First-principles data

Crystal; Space group; System; Method; Theoretical minimum direct energy gap [eV]; expt.
CdZn3S2Te2; Cmm2; +1% uniaxial strain along [001]; DFT (PBEsol); 0.618; -
WSSe; -; sheet; DFT-LDA; 1.698; -
demicheleite-(Cl) (BiClS); -; -; HSE06@PBE; 2.518; band gap = 1.89 eV (SbSI type)
InGaAl2Se6; Pm; +3% shear strain between [001] and [010]; PBE0@PBE; 2.451; -
Li4PCl; R-3m; +2% biaxial strain in the (0001) plane, other dimensions held; r²SCAN0; 2.406; -
WS₂ (tungsten sulfide); P6₃/mmc; -; HSE06@PBE; 2.362; smallest direct gap = 1.98 eV (300 K, A exciton transition energy, exciton binding not added)
L21 AlFe₂Ta; -; -; WC; 0.299; -
HgBrI; P-4m2; on the lattice of HgClI; HSE06@PBE; 1.698; unstrained HgBrI (alloy, Cmc21): band gap = 2.7 eV (approximate absorption edge from UV-vis diffuse reflectance)
rhombohedral perovskite AlLaO₃; -; -; PBE0; 6.134; band gap = 5.6 eV (perovskite)
ordered AlSe₀.₇₅S₀.₂₅; P3m1; -; HSE06@PBE; 3.085; -
BGaNP; P3m1; at 5 GPa; GW (G₀W₀@PBE); 1.480; -
Cd₃S₂Te; Cmc2₁; uniaxial strain ε = +2.4% along [100]; DFT (PBEsol); 0.859; -
In2Si2O7; C2/m; -; HSE06@PBE; 4.439; -
ordered In₀.₅Ga₀.₅P; P3m1; ε_biax = -0.8% in the (0001) plane; DFT (PBEsol); 0.660; unstrained In0.5Ga0.5P (alloy, F-43m): band gap = 1.85 eV (direct)
HfO₂SSn; P4/mmm; at 2 GPa; GLLB-SC; 1.379; -
α-cristobalite GeO₂; P4₁2₁2; (110) plane strained biaxially by +1.6%, remaining dimensions unchanged; PW91; 3.469; unstrained GeO2 (rutile, P42/mnm): optical gap = 5.35 eV (direct-allowed transition)